Simulation summary

Within r2SCAN+rVV10, C₂K₂O₄ (space group Pbam) is found to have a volumetric mass density of 2.50 g/cc, a formation energy ΔEcp relative to the most competing phases of 33 meV atom⁻¹ and an E_coh of 5.28 eV per atom. Within phonons alone in r2SCAN, at 300 K, CMo₂ (space group P3̄1m) is found to have a r2SCAN electron mean free path at 300 K, including any spin-orbit correction of 2.3 nm and a resistivity due to electron-phonon scattering at 300 K of 48.68 uOhm cm. In experiments on CMo2 (phase not stated), the resistivity is 71 μΩ cm. Within TASK, HOSY (space group Pnma) is found to have a calculated energy band gap of 3.7 eV. Bi₃Ho₁₀In₃ (space group P6̄2m) was studied in r2SCAN+rVV10 (remark: 4f moments left out; the magnetic order is undecided), where its net magnetic moment μ equals 0.1 μB/atom. Mn3Fe2Ge3O12 (space group Ia-3d) was studied in harmonic phonons (r2SCAN+U, with PBEsol+U's Born charges), where its lowest optical phonon frequency at Γ from r2SCAN+U (negative if imaginary) equals 65 cm-1, its mean phonon wavenumber at the r²SCAN+U level equals 359 cm-1, its zero-point energy (r2SCAN+U) equals 66.8 meV atom⁻¹, its highest lattice vibrational frequency from r2SCAN with a Hubbard U correction equals 835 cm-1, its 1D u_rms(O) at 0 K (r2SCAN+U) equals 0.0576 angstrom and its average force constant of oxygen (r²SCAN+U) equals 232 N/m. Within r²SCAN, the (001) surface of ZrRhCu (space group P4/nmm) is found to have a surface energy σ of 1.5 J/m². YZr2Ru3 (space group P4/mmm) was studied in r²SCAN, where its atomic volume equals 18 Å³ per atom. Within r²SCAN, InScTm (space group P6₃/mmc) is found to have a volumetric mass density of 7.33 g/cc, a formation energy ΔEcp relative to the most competing phases of -1 meV atom⁻¹ and a density of states at the Fermi level of 0.92 per eV per atom. Within r²SCAN, GaLuO₆Zn₃ (space group R3m) is found to have a calculated direct gap Eg^dir of 2.01 eV. Within HSEsol, As₃O₈Tl (space group P3̄) is found to have an atomic volume of 14 Å³ per atom. AsLiSn (space group R3̄m) was studied in r2SCAN+rVV10, where its shear elastic modulus equals 32 GPa and its elastic modulus (E) equals 77 GPa. BiMn₂O₆ (space group P3̄1m) was studied in r2SCAN+U, where its volumetric mass density equals 6.87 g/cc and its formation energy ΔEcp relative to the most competing phases equals -12 meV atom⁻¹. Within HSE06, KTe₂Y (space group R3̄m) is found to have a calculated direct gap Eg^dir of 3.03 eV, a calculated fundamental gap including spin–orbit effects of 1.71 eV, a volumetric mass density of 4.46 g/cc and a formation energy ΔEcp relative to the most competing phases of -142 meV atom⁻¹. The (10-10) surface of DyFe2Al (space group P-3m1) was studied in r²SCAN, where its surface energy σ equals 1.5 J/m². marcasite LiO₂ was studied in r²SCAN, where its net magnetic moment μ equals 0.0 μB/atom. Cd₂Ga₂O₅ (space group R3m) was studied in HSE06, where its calculated energy band gap equals 1.4 eV. HgLi₂Se₄Sn (space group I4̄2m) was studied in G0W0 with spin-orbit coupling, where its calculated energy band gap equals 2.0 eV. Experimentally, HgLi2Se4Sn (Pmn21) has a band gap of 1.93 eV (single crystal). Zr4CN (space group I41md) was studied in r²SCAN, where its atomic volume equals 17 Å³ per atom. Within HSE06, PbLa2Te4 (space group C2/m) is found to have a calculated direct gap Eg^dir of 1.84 eV. Within rev-vdW-DF2, CsS₃Sn (space group P1̄) is found to have a volumetric mass density of 3.81 g/cc and a formation energy ΔEcp relative to the most competing phases of -11 meV atom⁻¹. In the lab, it shows a density of 3.78 g/cm³ (triclinic, single crystal, X-ray density). Within r2SCAN with independent particles and HSE06's gap, at long wavelengths, BeCu₂SiTe₄ (space group I4̄) is found to have a zero-frequency birefringence at the independent-particle level of 0.006 and an index of refraction n(λ → ∞) at the independent-particle level of 3.08. Within r²SCAN, anticotunnite Li₂O is found to have an atomic volume of 8 Å³ per atom. Experimentally, Li2O (Fm-3m) has a volume of 8.19 Å³/atom (diffraction). Within Boltzmann equation in r2SCAN+U, Mg2MnSbO6 (space group P1) (remark: without scattering by spins) is found to have a ratio of maximum to minimum directional lattice thermal conductivity at 300 K from the Boltzmann transport equation with r2SCAN+U of 1.39, a smallest principal value of the lattice thermal conductivity tensor at 300 K from the Boltzmann transport equation with r²SCAN+U of 9.29 W/(m K) and a r2SCAN+U direction-averaged lattice thermal conductivity κL at 300 K of 11.54 W/(m K). Within HSE06, HgK₂SiTe₄ (space group I4̄2m) (temperature: 300) is found to have a lattice thermal conductivity along the c axis at 300 K (BTE, HSE06) of 0.92 W/(m K) and a HSE06 isotope effect P = κ_pure/κ_nat − 1 on the lattice thermal conductivity at 300 K of 2.5 %.